Simulation summary

Q: What does HSE give for Cd substituting for Zn in ZnMgSi2O6 in C2/c, monoclinic (1 in 4)?
A: The calculated maximum gap around the Fermi energy is 5.569 eV and the calculated energy gap between occupied and unoccupied states is 5.569 eV.

Task: estimate the r2SCAN+D3(BJ) result for a nanosheet of SnInTe in R-3m, rhombohedral (2 layers).
Answer: mean distance to the closest neighbouring atom 2.814 Å, thickness d from the bottommost to the topmost atom 21.79 Å and mean layer spacing 12.58 Å

Task: estimate the AK13 result for InRbSeS in P2/m, monoclinic (remark: doubtful).
Answer: hole effective mass mh* harmonically averaged over directions 0.998 m₀

Task: estimate the GGA-PBEsol result for the (110) surface of FeIr2Rh in Pmm2 (6.5 Å film) (remark: not the ground state).
Answer: mean distance to the closest neighbouring atom 2.591 Å, separation of the film's two opposite outermost atomic planes 4.277 Å and minimum atomic pair distance r_min 2.557 Å

Task: estimate the HISS+SOC result for a (010) slab of Na2HOBr in P2_1/m, monoclinic (5.6 Å film).
Answer: electron affinity (EA) 1.6 eV

Task: estimate the AM05 result for a (100) slab of TiCsSeS2 in P-1, triclinic (21.5 Å film).
Answer: ionisation energy 4.7 eV

Task: estimate the MACE-MPA-0 (machine-learned potential) result for LaTaO4 in P2/c.
Answer: E_form -3.4 eV/atom

Q: What does WC give for In7MgAu4 in Fd-3m, cubic (far pair)?
A: The density of states within about 0.4 eV of the Fermi energy is 0.336 states/eV per atom.

Q: What does PBEsol+D3(BJ) give for a (100) slab of Ag2CaGeS4 in I222, orthorhombic (16.9 Å film) (remark: doubtful: it includes the strain energy of another functional's geometry)?
A: The γ_surf is 0.7 J m-2.

Task: estimate the r²SCAN result for a (101) slab of ordered NbW0.2Mo0.8 in P4/mmm, tetragonal (9.4 Å film).
Answer: density of states within about 0.2 eV of the Fermi energy 0.864 states/eV per atom

Task: estimate the HSE result for the (100) surface of Sc2AgGa2 in P4/mbm (6.7 Å film).
Answer: density of states within about 0.2 eV of the Fermi energy 0.734 states/eV per atom

Task: estimate the optPBE-vdW result for a (010)-oriented film of Ge3O4 (about 12 Å thick).
Answer: electron affinity (EA) 4.2 eV

Q: What does r²SCAN give for Co substituting for vanadium (site 1 of 3) in V3TiO6 in R3m, rhombohedral (1 in 9)?
A: The near-EF spin polarization is -1.90 %, the total spin magnetic moment of the cell is 7.024 μ_B and the largest on-site spin moment is 2.102 μ_B.

Q: What does HSE give for a (001)-oriented film of RhSb (about 10 Å thick, with Ge for the outermost Sb) (remark: doubtful)?
A: The density of states within about 0.2 eV of the Fermi energy is 0.351 states/eV per atom.

Task: estimate the HISS result for Zn substituting for Al in Mo3Al2C in P4132 (1 in 16) (remark: doubtful: the cells may differ in a second way, such as a distortion that only some of them made, so their differences needn't come from the stated change).
Answer: density of states within about 0.4 eV of the Fermi energy 0.405 states/eV per atom

Q: What does HSE give for B substituting for Zn (site 2 of 2) in Zn2HgCdTe4 in R3m, rhombohedral (1 in 8)?
A: The substitutional energy is 4.1 eV.

Q: What does r²SCAN give for a (11-20) slab of Pt2YSrP2 in P-3m1, trigonal (8.2 Å film)?
A: The density of states within about 0.2 eV of the Fermi energy is 0.533 states/eV per atom.

Experimentally, Ba3SiO (orthorhombic inverse perovskite, Pnma) has a band gap of 0.62 eV (ceramic, 300 K, diffuse reflectance).
Q: What does HSE give for Ba3SiO in Imma?
A: The calculated maximum gap around the Fermi energy is 0.369 eV and the calculated energy gap between occupied and unoccupied states is 0.369 eV.

Task: estimate the HISS+SOC result for a (100) slab of AgLaSrSe3 in P2_1/m, monoclinic (7.6 Å film) (remark: doubtful: it includes the strain energy of another functional's geometry).
Answer: γ_surf 0.7 J m-2

Task: estimate the DFT-LDA result for the (100) surface of Cs2AgAuCl6 in I4/mmm (3.6 Å film).
Answer: calculated Eg (direct) 0.811 eV

Q: What does HISS give for La3Ir7Rh2 in C2/m?
A: The density of states within about 0.4 eV of the Fermi energy is 0.560 states/eV per atom.

Q: What does HSE give for BeBaPH in P3m1, trigonal?
A: The calculated band gap is 2.1 eV.

Task: estimate the PET-MAD-S 1.6 (machine-learned potential) result for half-Heusler RhHfAs.
Answer: softest optical mode frequency at q = 0 (negative if unstable) 172.0 cm-1

Q: What does vdW-DF2 give for Sn substituting for In in Ga3InN2As2 in Cmm2, orthorhombic (1 in 4)?
A: The density of states within about 0.4 eV of the Fermi energy is 0.120 states/eV per atom.